Calculated properties

r2SCAN meta-GGA predicts that MgNb₂O₆ (C2/m) (remark: doubtful: the cells may differ in a second way, such as a distortion that only some of them made, so their differences needn't come from the stated change) has a theoretical Eg (direct) of 4.406 eV. Experimentally, MgNb2O6 (Pbcn) has an optical gap of 4.2 eV (single crystal, 15 K, optical absorption edge). r2SCAN meta-GGA predicts that Ca2Sb2O7 (C2/m) has a crystallographic density Dx of 4.078 g/cc, an average nearest-neighbor distance of 1.952 angstrom, a lattice parameter along the a axis of 6.711 angstrom, a b of 9.929 angstrom, a unit-cell parameter c of 5.424 angstrom and a lattice angle β of the conventional cell of 100.9 degrees. optB88-vdW predicts that In₂SeI₄ (I4/mmm) has a compression modulus of 14 GPa. DFT (PBEsol) predicts that tetragonal rutile VO₂ (+1% axial strain in the [110] direction) has a lowest optical phonon frequency at Γ (imaginary shown as negative) of -235.0 cm^-1. HSE06 hybrid DFT predicts that MoNi (P2₁/m) has an average volume per atom of 12.7 Å3/atom. DFT (PBEsol) gives Sc₂Se₃ (R-3) a lowest optical phonon frequency at Γ (imaginary shown as negative) of 90.62 cm^-1. MACE-MPA-0 (machine-learned potential) predicts that B2 TiRh has a formation energy of -0.73 eV atom⁻¹. Experiment gives TiRh (phase not stated) a formation enthalpy of -143 kJ/mol, or -0.741 eV/atom (calorimetry at 1400 K, high-temperature mixing calorimetry). r2SCAN+D4 gives Cu2Ag2In (Cm) an electronic density of states near the Fermi level (within about 0.4 eV) of 0.266 states/eV per atom and an energy relative to the composition-weighted average of Ag₄In and Cu₄In in their I4/m forms of 68.65 meV atom⁻¹.